| Formula | Symmetry | Case | measured | Method | Remark | Result |
|---|---|---|---|---|---|---|
| MoRu2 | Fd-3m | - | - | PBE | - | D_calc 11.03 g/cc; avg. NN distance rNN 2.658 Å; length of lattice vector a 7.108 Å; average distance from the Mo site to its 16 nearest neighbors 2.980 Å |
| TaNbC | P3m1, trigonal | - | - | PET-OMat-S (machine-learned potential) | - | bulk modulus B0 220 GPa |
| AlB2N2P | Cm | -1.5% uniaxial strain along [001] | - | PET-MAD-S 1.6+D3(BJ) (machine-learned potential) | - | lowest ω_opt(Γ) (< 0 if imaginary) 174.5 cm-1 |
| rutile MgF2 | - | - | volume 10.88 Å³/atom (diffraction) | WC | - | average volume per atom 11.1 Å³/atom |
| Mn3PtNi2Sb3 | P3m1, trigonal | under biaxial strain of -3% in the (0001) plane | - | PBEsol | - | density of states N(E) averaged over approximately EF ± 0.2 eV 0.231 states/eV per atom; spin polarization around the Fermi energy 85.74 %; largest atomic spin magnetic moment 3.605 μB; ΔE vs. the undeformed cell 18.68 meV per atom; mean in-plane stress (negative in compression) -5.972 GPa |
| HfCrCN | P3m1 | - | - | PET-OMat-S (machine-learned potential) | - | bulk modulus B0 292 GPa |
| Os | P63/mmc, hexagonal | under biaxial strain of +2% in the (11-20) plane | - | PBEsol | - | lowest ω_opt(Γ) (< 0 if imaginary) 156.2 cm-1 |
| ordered Hf0.5Zr0.5O2 | - | ultrathin sheet, εyy = +2%, other strain components zero, y in-plane and ⊥ shortest lattice vector | - | PBEsol | - | avg. NN distance rNN 2.099 Å; thickness between the outermost atoms 1.891 Å; minimum distance from O to its nearest neighbors 2.093 Å; maximum distance from O to its first-shell neighbors 2.134 Å |
| Sr3NbRu2O9 | Cmmm | +2% biaxial strain in the (001) plane | - | PBE | - | average volume per atom 13.1 Å³/atom |
| Ta2O5 | I4/mmm, tetragonal | - | - | r2SCAN | without LO-TO splitting | highest phonon wavenumber at q = 0 (without LO–TO splitting) 1055 cm-1 |
| BiIn2GaSe6 | R3, rhombohedral | shear strain of +5.4% between the [11-20] and [0001] directions | - | PBEsol | - | theoretical smallest valence-to-conduction band gap at the same k-point 0.882 eV |
| SnO2 | - | ultrathin sheet | - | LDA | - | electron affinity χ 5.85 eV |
| SrIn2SbP | P63mc, hexagonal | - | - | PBE | - | enthalpy of formation -0.51 eV per atom |
| ordered Cd0.5Zn0.5Se0.5Te0.5 | P3m1, trigonal | under biaxial strain of +0.75% in the (11-20) plane | - | PET-OMAD-S (machine-learned potential) | - | average volume per atom 28.3 Å³/atom |
| Sb2S3 | C2/m, monoclinic | - | Sb2S3 (amorphous, orange): formation enthalpy -36 kcal/mol (298 K) | PBE+D3(BJ) | - | enthalpy of formation -0.33 eV per atom |
| 1T-TiSe2 | - | under biaxial strain of -0.8% in the (0001) plane | - | rev-vdW-DF2 | - | strain perpendicular to the (0001) plane 0.510 % |